Computed values

MgZnO2 [#156], -2.25% uniaxial strain along [11-20] by PBE+D3 -> hole effective mass (harmonic mean over directions) 0.845 m₀
Na3SbS4 (sodium tetrathioantimonate) [#217], at 0.5 GPa by r2SCAN -> hole effective mass (harmonic mean over directions) 0.966 m₀, melting temperature Tm 919.6 K [experiment: Na3SbS4 (I-43m) at ambient pressure: melting point 894 K (DSC)]
KInS2 [#166], +1.5% biaxial strain in the (0001) plane, other dimensions held by TASK -> hole effective mass (harmonic mean over directions) 0.773 m₀
SiGe [#8], +4.5% shear strain between [010] and [001] by PBE (remark: doubtful: the gap is so narrow that the bands may be inverted) -> hole effective mass (harmonic mean over directions) 0.130 m₀
TlBiTeSe [#12] by LDA -> hole effective mass (harmonic mean over directions) 0.163 m₀
GaPO4 (gallium(III) phosphate) [#82], +3.6% uniaxial strain along [110], other dimensions held by PBEsol (remark: doubtful) -> hole effective mass (harmonic mean over directions) 5.227 m₀
NaLiS2 [#156] by PBEsol -> hole effective mass (harmonic mean over directions) 1.409 m₀
zinc blende ZnTe, +1.2% biaxial strain in the (001) plane by WC -> hole effective mass (harmonic mean over directions) 0.152 m₀ [experiment: unstrained ZnTe (F-43m): hole mass 0.65 m_e (298 K)]